{"compound": "cubic ZrFe4P12", "space_group": "Im-3, No. 204", "method": "DFT (r2SCAN)", "atomic volume [A^3/atom]": 13.5}
{"compound": "monoclinic Mg2B2O5", "space_group": "P2_1/c, No. 14", "method": "DFT (r2SCAN)", "atomic volume [A^3/atom]": 9.5, "lab value": "volume = 9.51 Å³/atom (293 K, diffraction)"}
{"compound": "monoclinic FrCOF3", "space_group": "P2_1/c, No. 14", "method": "DFT (r2SCAN)", "atomic volume [A^3/atom]": 19.4}
{"compound": "monoclinic CaPO3", "space_group": "P2_1/c, No. 14", "method": "DFT (r2SCAN)", "atomic volume [A^3/atom]": 15.4}
{"compound": "tetragonal MnIr4Al5", "space_group": "P4/mmm, No. 123", "method": "DFT (r2SCAN)", "atomic volume [A^3/atom]": 13.5}
{"compound": "Sc2Pt3Al9", "space_group": "C2/c", "method": "DFT (r2SCAN)", "atomic volume [A^3/atom]": 16.1}
{"compound": "tetragonal MgHfZrCu", "space_group": "P4mm, No. 99", "method": "DFT (r2SCAN)", "atomic volume [A^3/atom]": 19.7}
{"compound": "trigonal PdTeS", "space_group": "P3m1, No. 156", "method": "r2SCAN+rVV10", "atomic volume [A^3/atom]": 20.4}
{"compound": "monoclinic Hf2Co2Zn3", "space_group": "C2/m, No. 12", "method": "DFT (r2SCAN)", "atomic volume [A^3/atom]": 15.1}
{"compound": "tetragonal Sr5Pd2Ga", "space_group": "I4/mcm, No. 140", "method": "DFT (r2SCAN)", "atomic volume [A^3/atom]": 32.5}
{"compound": "rhombohedral La2Pd6BSb", "space_group": "R-3m, No. 166", "method": "DFT (r2SCAN)", "atomic volume [A^3/atom]": 19.5}
{"compound": "orthorhombic TaNb2Ge6", "space_group": "C222, No. 21", "method": "DFT (r2SCAN)", "atomic volume [A^3/atom]": 16.1}